CoAl2 (space group Fm-3m)
functional: MACE-MPA-0 (machine-learned potential)
mean atomic volume: 14.8 A^3/atom

Ti2Pt2InSb (titanium platinum indium antimonide) (space group I-42d)
functional: HSE06
mean atomic volume: 19.6 A^3/atom

YSeF (space group P4/nmm)
functional: r2SCAN+D3(BJ)
mean atomic volume: 17.5 A^3/atom
experiment: YSeF (Pnma): volume 21.28 Å³/atom (diffraction)

Rb2ZnO2 (space group I4/mmm)
functional: SevenNet-0 (machine-learned potential)
mean atomic volume: 24.6 A^3/atom
experiment: Rb2ZnO2 (P21/c): volume 21.15 Å³/atom (diffraction)

V-Ni compound V2Ni (space group P-3m1)
functional: optB88-vdW
mean atomic volume: 12.5 A^3/atom

MgMoO4 (space group I41/a)
functional: PET-MAD-S 1.6 (machine-learned potential)
mean atomic volume: 10.9 A^3/atom
experiment: MgMoO4 (C2/m): volume 13.23 Å³/atom (293 K, diffraction)

Sc-Pt-Pd-In compound ScPtPdIn (space group F-43m), -2.4% biaxial strain in the (111) plane
functional: r²SCAN
mean atomic volume: 17.0 A^3/atom

Ti-Cu-Ag compound Ti4CuAg (space group Cmmm)
functional: HSE06
mean atomic volume: 16.3 A^3/atom

BaSrGa4S4Se4 (space group C222), at 4 GPa
functional: HSE06
mean atomic volume: 24.3 A^3/atom

Cs2AcLaSe4 (cesium actinium lanthanum selenide) (space group P2/m)
functional: SevenNet-l3i5 (machine-learned potential)
mean atomic volume: 38.1 A^3/atom

Cd-La-Y compound Cd4LaY (space group F-43m)
functional: GGA-PBEsol
mean atomic volume: 24.0 A^3/atom

Ag-Cu compound AgCu5 (space group P4/mmm), +1.5% uniaxial strain along [110]
functional: r2SCAN+SOC
mean atomic volume: 12.5 A^3/atom

HfSnO4 (hafnium tin oxide) (space group Cmmm), -2.25% biaxial strain in the (100) plane
functional: GGA-PBEsol
mean atomic volume: 11.9 A^3/atom

SnTe (tin telluride) (space group P3m1)
functional: r2SCAN+rVV10
mean atomic volume: 35.7 A^3/atom
experiment: SnTe (Fm-3m): volume 31.45 Å³/atom (diffraction)

Cs3Au2Br (space group Immm), at 1 GPa
functional: vdW-DF3-opt2
mean atomic volume: 43.1 A^3/atom

SrMgO2 (strontium magnesium oxide) (space group I4_1/amd)
functional: SevenNet-l3i5 (machine-learned potential)
mean atomic volume: 13.9 A^3/atom

CsPSSe2 (space group Immm), +1.6% uniaxial strain along [100]
functional: HSE06
mean atomic volume: 36.3 A^3/atom

Sn2HfS2Se4 (space group P3m1)
functional: r2SCAN+D3(BJ)
mean atomic volume: 24.9 A^3/atom

Rh2CuAl3 (space group Cmmm)
functional: r2SCAN+rVV10
mean atomic volume: 13.1 A^3/atom

LaLuTa2O8 (lanthanum lutetium tantalum oxide) (space group C2)
functional: SevenNet-l3i5 (machine-learned potential)
mean atomic volume: 13.0 A^3/atom

In3AsS3 (space group Cm), +4.5% uniaxial strain along [001]
functional: MACE-MPA-0+D3(BJ) (machine-learned potential)
mean atomic volume: 28.0 A^3/atom

Nb-Mo-W compound NbMoW (space group Imma)
functional: HSE06
mean atomic volume: 17.1 A^3/atom

IrRuGe (iridium ruthenium germanide) (space group P-62m)
functional: r2SCAN+SOC
mean atomic volume: 14.6 A^3/atom

NaGaS2 (space group I4/mcm)
functional: PET-OMat-S (machine-learned potential)
mean atomic volume: 22.5 A^3/atom